Computed values

DFT-HSE06 predicts that a (111)-oriented surface of cubic CdO (cadmium oxide) (Pm-3n) (film thickness 5.4 Å) has a computed minimum direct band gap of 2.470 eV. Experimentally, CdO (Fm-3m) has a smallest direct gap of 2.26 eV (polycrystal, optical, degenerate n-type, annealed at 900 C, Burstein shifted, photocurrent spectroscopy).

HISS+SOC predicts that rhombohedral SrCa<sub>8</sub>Bi<sub>6</sub> (10-11) (R-3) (film thickness 14.8 Å) has a computed minimum direct band gap of 0.786 eV.

HISS+SOC predicts that a (11-20) surface slab of MgCN<sub>2</sub> (magnesium cyanamide) (~8 Å thick, outermost Mg replaced by Zn) has a computed minimum direct band gap of 5.159 eV.

HSE06+D3 gives a sheet of MoSTe (Pmmn) (1 layer) a computed minimum direct band gap of 1.772 eV.

HISS gives the (110) surface of Al2SiS (I-42d) (11.7 Å film) a computed minimum direct band gap of 1.473 eV.

HISS gives monoclinic Na<sub>4</sub>GaI<sub>5</sub> (C2/m) a computed minimum direct band gap of 4.278 eV.

DFT-HSE06 gives rhombohedral In<sub>4</sub>GaAsSb<sub>4</sub> (11-20) (R3m) (film thickness 6.7 Å) a computed minimum direct band gap of 1.028 eV.

HISS predicts that rhombohedral SrCaNI (11-20) (R-3m) (film thickness 5.8 Å) has a computed minimum direct band gap of 1.475 eV.

DFT-PBEsol gives monoclinic Ba<sub>2</sub>ThCu<sub>2</sub>Se<sub>5</sub> (C2/m) a computed minimum direct band gap of 0.716 eV.

HISS gives the (100) surface of Pb7Se6Te (C2/m) (13.6 Å film) a computed minimum direct band gap of 1.484 eV.

PBE0@PBE gives orthorhombic Al<sub>3</sub>PAs<sub>2</sub> (010) (Imm2) (film thickness 11.9 Å) a computed minimum direct band gap of 2.912 eV.

WC predicts that rhombohedral AuAlS<sub>2</sub> (R-3m) has a computed minimum direct band gap of 1.980 eV.

HISS+SOC gives Tl2HgSnTe4 (I-42m) a computed minimum direct band gap of 0.968 eV.

DFT-HSE06 gives hexagonal LaScO<sub>3</sub> (lanthanum scandate) (P-6m2) a computed minimum direct band gap of 3.353 eV and a m<sub>h</sub>* (harmonic average over directions) of 1.481 m0. When LaScO3 (Pnma) is measured, the band gap is 6.0 eV (onset of optical conductivity).

HSE06+D3 predicts that a sheet of Zr2Se3Te (Cc) (1 layer) has a computed minimum direct band gap of 0.799 eV.

sX-LDA gives orthorhombic TlO<sub>4</sub>Br (Pnma) a computed minimum direct band gap of 4.650 eV.